DFT results

At the r²SCAN level, Hf₅CoSi₄ (P4/mnc) shows a formation energy per atom of -0.70 eV atom⁻¹.
According to r²SCAN, Ti₃Zn(111) surface (Pm3̄m) has a γ_surf of 2.02 J/m².
At the r2SCAN+U level, LaAc3Fe4O12 (Im-3m) shows a magnetic moment of 0.00 Bohr magnetons per atom.
According to HSE, CsCuF₄ (I4/mcm) has a magnetic moment of 0.00 Bohr magnetons per atom.
According to r²SCAN, LiCoO₂ (C2) has a mass density of 5.10 g/cm³, an energy relative to competing phases of 89 meV/atom and an E_coh per atom of 4.66 eV atom⁻¹. In experiments on LiCoO2 (R-3m), the density is 5.1 g/cm³.
At the GGA-PBE level, NbAs (I4₁md) shows a formation energy per atom of -0.69 eV atom⁻¹.
According to r²SCAN, Sm5Ge3C (P63/mcm) (remark: 4f moments left out) has a magnetic moment of 0.00 Bohr magnetons per atom.
At the r²SCAN level, AcAl2Ge2 (P-3m1) shows a mass density of 5.96 g/cm³, an E_coh per atom of 4.20 eV atom⁻¹ and a D(E_F) of 0.33 per eV per atom.
According to r²SCAN, M-YNbO₄ has a mass density of 5.53 g/cm³, an energy relative to competing phases of -113 meV/atom and an E_coh per atom of 7.12 eV atom⁻¹. Experimentally, it has a density of 5.57 g/cm³ (β-fergusonite, calculated from cell).
At the r2SCAN+U level, Cr₂ReO₆ (P4₂/mnm) shows a maximum magnetic moment on an individual atom of 2.43 μB, a magnetisation μ_0M of 0.88 T and a min(E_non-FM) − E_FM of 7 meV per magnetic atom. Experimentally, Cr2ReO6 (P42/mnm) has an ordered moment of 1.63 μB (for Cr, 2 K, neutron powder diffraction).
At the r²SCAN level, LuAlCO (P63mc) shows a magnetic moment of 0.00 Bohr magnetons per atom.
According to r2SCAN+rVV10, Cs₃As (P6₃cm) has an atomic volume of 45.4 A^3/atom. Experimentally, it has a volume of 46.77 Å³/atom (293 K, diffraction).
According to HSE, Cs₂TeF₆ (P31c) has an atomic volume of 22.4 A^3/atom.
According to r²SCAN, Zr3Hg (Pm-3n) has a mass density of 9.04 g/cm³, an energy relative to competing phases of -70 meV/atom, an E_coh per atom of 4.60 eV atom⁻¹ and a D(E_F) of 0.73 per eV per atom.
At the r2SCAN+rVV10 level, K4WO4Te (Pm) shows a magnetic moment of 0.00 Bohr magnetons per atom.
According to vdW-DF3-opt2, Na3ScZrSe5 (Cm) has a mass density of 4.33 g/cm³.
At the r2SCAN+U level, RbCrCl₂ (P4/mmm) shows an atomic volume of 33.3 A^3/atom.
At the HSE level, TlSbSeS (Pm) shows a theoretical smallest direct gap of 1.00 eV.
At the r2SCAN+U level, FeF₂ (C2/m) shows an atomic volume of 12.2 A^3/atom. Experimentally, FeF2 (P42/mnm) has a volume of 12.16 Å³/atom (diffraction).
According to r²SCAN, AgMgF5 (C2/c) has an atomic volume of 13.3 A^3/atom.
At the r²SCAN level, Na2Pt2SnSi (P21) shows a magnetic moment of 0.00 Bohr magnetons per atom.
At the r²SCAN level, LuIrSe₃ (Pnma) shows a mass density of 9.78 g/cm³, an energy relative to competing phases of 116 meV/atom and an E_coh per atom of 4.93 eV atom⁻¹.
At the HSE level, CdGa4As4S (R3m) shows a theoretical energy gap of 1.24 eV.
According to DD-r2SCANH with spin-orbit coupling, RbKSiF₆ (P6₃mc) has a theoretical energy gap of 14.06 eV.